Simulation summary

Compound & Symmetry & System & experiment & Method & Result \\
\hline
Ag$_{6}$BaF$_{12}$ & R$\bar{3}$m & - & - & the study of doping limits (r2SCAN, against HSE06's band edges) & E$_{CBM}$ − E$_{pin}$ for n-type doping -0.53 eV; p-type doping limit above the VBM -0.14 eV; lower of the n-type and p-type doping limits -0.53 eV \\
ZnTm$_{2}$BaO$_{5}$ & Pnma & - & - & r2SCAN for the defects, against the other code's G0W0 band edges & p-type limit of E$_{F}$ − E$_{V}$(G0W0) 0.93 eV; n-type Fermi-level limit below the G₀W₀ conduction band edge 1.78 eV \\
K2AuBi & Cmcm & - & - & r2SCAN+rVV10 & electron band mass 0.37 m_e \\
BeSiSb$_{2}$ & P$\bar{4}$m2 & - & - & r2SCAN+rVV10 & formation enthalpy 0.0 eV atom⁻¹ \\
FeVO$_{4}$ (ferric vanadate) & Cmcm & - & FeVO4 (P2/c): bulk modulus = 174 GPa (high-pressure powder XRD) & r²SCAN & incompressibility 100 GPa \\
Mn$_{2}$Ag$_{3}$LiO$_{6}$ & C2/m & - & - & r2SCAN+U & largest local moment 2.69 μB; net magnetization 0.00 T; energy advantage of parallel spin alignment over the best alternative arrangement -4 meV per magnetic atom \\
FeGe (iron germanide) & C2/m & - & FeGe (cubic B20, P213): saturation moment per atom = 0.5 μB & r²SCAN & net spin moment 1.1 μ_B/atom \\
GaScZnO$_{4}$ & C2/m & - & - & r2SCAN+rVV10 & atomic volume 11 Å³ per atom \\
AgIr7N16 & P1 & - & - & r²SCAN & crystallographic density D$_{x}$ 12.40 g/cm3; energy above the lowest-energy combination of other phases 448 meV atom⁻¹; crystal binding energy relative to isolated atoms 4.95 eV atom⁻¹; N(E$_{F}$) 0.20 per eV per atom \\
Rb2LiAsO4 & Cmc21 & - & - & r²SCAN & G 14 GPa; Young's modulus of elasticity 37 GPa \\
PbC$_{2}$O$_{4}$ (lead oxalate) & P$\bar{1}$ & - & - & r2SCAN+rVV10 & net spin moment 0.0 μ_B/atom \\
Sn$_{6}$In$_{10}$S$_{21}$ & P1 & - & - & r²SCAN & atomic volume 23 Å³ per atom \\
Ti$_{4}$MgN$_{5}$ & Immm & (105)-oriented surface & - & r²SCAN & surface energy σ 1.4 J/m^2 \\
CdSnSbP & Cc & (021) surface & - & r2SCAN+rVV10 & surface energy σ 0.6 J/m^2 \\
Bi$_{2}$BaO$_{6}$ & P$\bar{3}$1m & - & - & an optimally tuned hybrid (PBE-based, with a spin-orbit correction) & computed smallest vertical gap minus fundamental gap at the optimally tuned hybrid level 0.02 eV \\
Ga$_{5}$Co$_{6}$Fe & Cmmm & - & - & r²SCAN & incompressibility 181 GPa \\